Within DFT (PBEsol), Ni3AgCuGa3 (Pmm2) (+1.5% biaxial strain in the (100) plane) is found to have a density of electronic states g(E) within roughly 0.2 eV on either side of the Fermi level of 0.493 states/eV per atom, an E(ε) − E(0) of 3.473 meV atom⁻¹ and a mean in-plane stress (negative in compression) of 3.041 GPa.

Ca2TaO4 (I4/mmm) was studied in WC, where its density of electronic states g(E) within roughly 0.2 eV on either side of the Fermi level equals 0.356 states/eV per atom.

Ba2InBiP (P2_1/m) (0.5 GPa) was studied in DFT (r2SCAN), where its density of electronic states g(E) within roughly 0.2 eV on either side of the Fermi level equals 0.444 states/eV per atom.

Ag3Al5 (Cm) was studied in HISS, where its density of electronic states g(E) within roughly 0.2 eV on either side of the Fermi level equals 0.217 states/eV per atom.

RuMn2Al3 (P4/mmm) was studied in DFT (LDA), where its density of electronic states g(E) within roughly 0.2 eV on either side of the Fermi level equals 0.800 states/eV per atom, its spin polarisation in the vicinity of the Fermi level equals -65.47 % and its highest spin moment of any atom equals 1.923 μ_B.

scandium disilicide (ScSi2) (Cmcm) (applied [010]–[100] shear of +3%) was studied in DFT (r2SCAN), where its density of electronic states g(E) within roughly 0.2 eV on either side of the Fermi level equals 0.358 states/eV per atom, its E(ε) − E(0) equals 3.953 meV atom⁻¹ and its shear stress component equals 2.485 GPa.

Within DFT (r2SCAN), SrPd5Ga2 (Immm) ((100) in-plane biaxial strain of +1.2%) is found to have a density of electronic states g(E) within roughly 0.2 eV on either side of the Fermi level of 0.293 states/eV per atom, an E(ε) − E(0) of 2.828 meV atom⁻¹ and a mean in-plane stress (negative in compression) of 2.026 GPa.

Y4CuAg2In (R-3m) (at the lattice parameters of La4CuAg2In) was studied in DFT (r2SCAN), where its density of electronic states g(E) within roughly 0.2 eV on either side of the Fermi level equals 0.792 states/eV per atom.

Ni3HgAl2 (P4/mmm) was studied in vdW-DF-C09, where its density of electronic states g(E) within roughly 0.2 eV on either side of the Fermi level equals 0.471 states/eV per atom.

Ta5WMn4 (P4/mmm) (3 GPa) was studied in r2SCAN+rVV10, where its density of electronic states g(E) within roughly 0.2 eV on either side of the Fermi level equals 0.461 states/eV per atom.

Pt7Al (Fm-3m) was studied in DFT (PBEsol) (remark: doubtful: the average over energy may be far from the value at the Fermi level itself, and can even change the other way), where its density of electronic states g(E) within roughly 0.2 eV on either side of the Fermi level equals 1.067 states/eV per atom.

Ag9Li (Pmmm) was studied in r2SCAN+SOC (remark: doubtful: the k-mesh, or the interpolation on it, may be too coarse), where its density of electronic states g(E) within roughly 0.2 eV on either side of the Fermi level equals 0.266 states/eV per atom.

SrAuAs (P-6m2) (-1.2% biaxial strain in the (0001) plane) was studied in LDA (VWN), where its density of electronic states g(E) within roughly 0.2 eV on either side of the Fermi level equals 0.270 states/eV per atom and its avg. Fermi velocity vF equals 3.834 10⁵ m/s.

VTaCTe2 (P3m1) (on the lattice of VTaCSe2) was studied in mBEEF, where its density of electronic states g(E) within roughly 0.2 eV on either side of the Fermi level equals 0.352 states/eV per atom.

Within WC, Fe5CoRh2 (I4/mmm) (-2.25% biaxial strain in the (001) plane) is found to have a density of electronic states g(E) within roughly 0.2 eV on either side of the Fermi level of 0.775 states/eV per atom, a spin polarisation in the vicinity of the Fermi level of -45.15 % and a highest spin moment of any atom of 2.864 μ_B.

Within WC, MnPd (P4/mmm) (remark: not the ground state; doubtful: the average over energy may be far from the value at the Fermi level itself, and can even change the other way) is found to have a density of electronic states g(E) within roughly 0.2 eV on either side of the Fermi level of 0.426 states/eV per atom.

MnFe4Co4Ni (P4mm) was studied in OFR2, where its density of electronic states g(E) within roughly 0.2 eV on either side of the Fermi level equals 1.072 states/eV per atom, its spin polarisation in the vicinity of the Fermi level equals -12.20 % and its highest spin moment of any atom equals 2.514 μ_B.

BiVAs2 (R3m) was studied in hybrid DFT (HSE06), where its density of electronic states g(E) within roughly 0.2 eV on either side of the Fermi level equals 0.602 states/eV per atom and its avg. Fermi velocity vF equals 4.753 10⁵ m/s.

Within DFT (r2SCAN), TiMnIrCu (P4_2/mmc) (remark: doubtful) is found to have a density of electronic states g(E) within roughly 0.2 eV on either side of the Fermi level of 0.416 states/eV per atom, a spin polarisation in the vicinity of the Fermi level of -77.80 %, an isotropic shear modulus μ (Hill approximation) of 77.68 GPa, a modulus of elasticity (Hill average) of 202.8 GPa, an elastic stiffness constant C11 of 239.8 GPa and an elastic stiffness constant C12 of 98.80 GPa.

PbSn2HgS4 (Cmmm) was studied in MGGAC, where its density of electronic states g(E) within roughly 0.2 eV on either side of the Fermi level equals 0.098 states/eV per atom.

Ti2FeCo2 (Immm) (-1% [001] uniaxial strain) was studied in DFT (PBEsol), where its density of electronic states g(E) within roughly 0.2 eV on either side of the Fermi level equals 1.208 states/eV per atom, its spin polarisation in the vicinity of the Fermi level equals -18.93 %, its highest spin moment of any atom equals 1.418 μ_B, its E(ε) − E(0) equals 0.561 meV atom⁻¹ and its axial stress under uniaxial loading (tensile positive) equals -1.422 GPa.

Within vdW-DF2, La3Zn2Ga4 (C2/m) is found to have a density of electronic states g(E) within roughly 0.2 eV on either side of the Fermi level of 0.637 states/eV per atom.

Within rSCAN, an ultrathin sheet of NbMoTe4 is found to have a density of electronic states g(E) within roughly 0.2 eV on either side of the Fermi level of 0.387 states/eV per atom.

MnIn2SnO6 (R3) ((10-10) in-plane biaxial strain of -1.5%) was studied in DFT (PBEsol), where its density of electronic states g(E) within roughly 0.2 eV on either side of the Fermi level equals 0.204 states/eV per atom, its spin polarisation in the vicinity of the Fermi level equals 92.35 %, its highest spin moment of any atom equals 4.339 μ_B, its E(ε) − E(0) equals 3.789 meV atom⁻¹ and its mean in-plane stress (negative in compression) equals -3.148 GPa.

Ag5Sn4 (I4/mmm) was studied in SCAN+rVV10, where its density of electronic states g(E) within roughly 0.2 eV on either side of the Fermi level equals 0.324 states/eV per atom.

ZrWCoSi2 (I-4m2) (+3% biaxial strain parallel to (001), zero out-of-plane strain) was studied in rMS-RPBEl, where its density of electronic states g(E) within roughly 0.2 eV on either side of the Fermi level equals 0.745 states/eV per atom, its spin polarisation in the vicinity of the Fermi level equals -18.15 % and its highest spin moment of any atom equals 1.336 μ_B.

Within TM, Sr2RhZn (R3m) is found to have a density of electronic states g(E) within roughly 0.2 eV on either side of the Fermi level of 0.756 states/eV per atom and an avg. Fermi velocity vF of 3.989 10⁵ m/s.

Within DFT (PBEsol), IrCo5Ni4 (P3m1) (7.5 GPa) is found to have a density of electronic states g(E) within roughly 0.2 eV on either side of the Fermi level of 1.147 states/eV per atom, a spin polarisation in the vicinity of the Fermi level of -47.54 % and a highest spin moment of any atom of 1.647 μ_B.

NiB4 (R-3m) ((0001) in-plane biaxial strain of -1.6%) was studied in hybrid DFT (HSE06), where its density of electronic states g(E) within roughly 0.2 eV on either side of the Fermi level equals 0.095 states/eV per atom, its E(ε) − E(0) equals 5.021 meV atom⁻¹ and its mean in-plane stress (negative in compression) equals -6.920 GPa.

Within DFT (r2SCAN), AgNi6Au (P4/mmm) is found to have a density of electronic states g(E) within roughly 0.2 eV on either side of the Fermi level of 1.121 states/eV per atom, a spin polarisation in the vicinity of the Fermi level of -72.62 % and a highest spin moment of any atom of 0.670 μ_B.

L21 Co2FeSi (+1.5% [111] uniaxial strain) was studied in DFT (r2SCAN), where its density of electronic states g(E) within roughly 0.2 eV on either side of the Fermi level equals 0.147 states/eV per atom, its spin polarisation in the vicinity of the Fermi level equals 84.59 % and its highest spin moment of any atom equals 3.188 μ_B. In the lab, unstrained Co2FeSi (L2_1 full Heusler, Fm-3m) shows an ordered moment of 2.6 μB (for Fe, 300 K, XMCD at L2).

Y2As (P4/nmm) was studied in DFT (LDA), where its density of electronic states g(E) within roughly 0.2 eV on either side of the Fermi level equals 0.747 states/eV per atom.